Ni3Pt13Cu2 [P31m] | DFT (r2SCAN) | enthalpy of formation: -0.10 eV per atom
vaterite-type YBO3 [C2/c] | PBEsol ΔSCF, scaled to measurement | est. first 4f-to-5d transition energy of Ce(III) in absorption: 3.48 eV
Hf5Ta3N12 [I213] | DFT (r2SCAN) | net magnetic moment μ: 0.00 μ_B/atom
Rb3YF6 [Ia-3] | r2SCAN+rVV10 | V/N: 22.0 Å³/atom [observed: Rb3YF6 (I4/mmm): volume 20.16 Å³/atom (diffraction)]
LiGdHg22Cd8S32 [P1] | r2SCAN+rVV10 | shear modulus: 13 GPa | Young's modulus E: 36 GPa
In2Ge2S5 [P-3m1] | r2SCAN+rVV10 | density ρ: 4.66 g/cm3 | decomposition energy (negative if stable): 78 meV per atom | cohesive energy: 3.69 eV per atom
GeIrO4 [P2/m] | DFT (r2SCAN) | enthalpy of formation: -1.17 eV per atom
AgCu2TaTe2S2 [I-4m2] | DFT (r2SCAN) | V/N: 25.9 Å³/atom
Mo3CrC4 [P-6m2] | DFT (r2SCAN) | bulk modulus K: 356 GPa
Cu2AlBTe4 [I-4], (102)-oriented surface | DFT (r2SCAN) | surface formation energy: 0.40 J m-2
SnIrCl5 [P2_1] | hybrid DFT (HSE06) | theoretical Eg: 3.33 eV
Pd2S [P-3m1] | RPBE (remark: +0.10 eV on another face) | DFT-RPBE adsorption energy E_ads of H: -0.26 eV
HgXe35 [P-6m2], (11-20)-oriented surface | r2SCAN+rVV10 | surface formation energy: 0.07 J m-2
Sr2AlSi2O6N [P-421m], (201) surface | DFT (r2SCAN) | VBM depth below vacuum: 5.48 eV
Cs20RhAs3S16F8 [Amm2] | HSEsol | theoretical Eg: 1.94 eV
Mg9Zn2As4Te5 [R-3m] | r2SCAN+rVV10 | density ρ: 4.67 g/cm3